* Ga2AlP2Sb [I-4m2]: PBEsol (remark: without LO-TO splitting) highest optical phonon frequency at Γ 410 cm-1
* TaMo$_{2}$ [I4/mmm, tetragonal]: PBEsol (remark: without LO-TO splitting) highest optical phonon frequency at Γ 275 cm-1
* ScMgGe [P6$_{3}$/mmc, hexagonal]: PBEsol (remark: without LO-TO splitting) highest optical phonon frequency at Γ 326 cm-1
* ScPd$_{3}$ [Pm$\bar{3}$m, cubic], on the lattice of TiPd3: rev-vdW-DF2 (remark: without LO-TO splitting) highest optical phonon frequency at Γ 246 cm-1
* L12 TiPt$_{3}$ [Pm$\bar{3}$m, cubic]: PET-OMat-S (machine-learned potential) (remark: without LO-TO splitting) highest optical phonon frequency at Γ 168 cm-1
* rock salt potassium fluoride: PBEsol (remark: without LO-TO splitting) highest optical phonon frequency at Γ 184 cm-1; vs lab value: highest zone-centre phonon = 185.8 cm⁻¹
* ordered In$_{0.5}$Ga$_{0.5}$N [P$\bar{4}$m2, tetragonal]: PBEsol (remark: without LO-TO splitting) highest optical phonon frequency at Γ 611 cm-1
* zircon-type LuPO4 [I41/amd], at 6 GPa: PET-OMAD-S (machine-learned potential) (remark: without LO-TO splitting) highest optical phonon frequency at Γ 1060 cm-1; vs lab value: LuPO4 (I41/amd) at ambient pressure: highest zone-centre phonon = 1067 cm⁻¹ (295 K, micro-Raman)
* CsCl-type MgAu, -1.6% uniaxial strain along [001]: EAM (force field) (remark: without LO-TO splitting) highest optical phonon frequency at Γ 257 cm-1
* InAl$_{2}$NAs$_{2}$ [I$\bar{4}$m2, tetragonal]: PET-OMAD-S (machine-learned potential) (remark: without LO-TO splitting) highest optical phonon frequency at Γ 438 cm-1
* TiSiC2 [P-4m2], on the lattice of GeSiC2: LDA (remark: without LO-TO splitting) highest optical phonon frequency at Γ 802 cm-1
* MgGeN2 [P3m1]: PBEsol (remark: without LO-TO splitting) highest optical phonon frequency at Γ 817 cm-1
* Zr$_{2}$Ag [I4/mmm, tetragonal], +1.5% biaxial strain in the (001) plane: EAM (force field) (remark: doubtful: it relaxed to a cell whose proportions differ from the given one's by over 8%; without LO-TO splitting) highest optical phonon frequency at Γ 177 cm-1
* TaWTiRu [F$\bar{4}$3m, cubic]: MACE-MPA-0 (machine-learned potential) (remark: without LO-TO splitting) highest optical phonon frequency at Γ 242 cm-1
* WMoSi [R3m, rhombohedral]: PBEsol (remark: without LO-TO splitting) highest optical phonon frequency at Γ 365 cm-1
* antifluorite magnesium stannide: PET-OMAD-S (machine-learned potential) (remark: without LO-TO splitting) highest optical phonon frequency at Γ 211 cm-1; vs lab value: highest zone-centre phonon = 221 cm⁻¹ (antifluorite, ceramic, 300 K, Raman spectroscopy)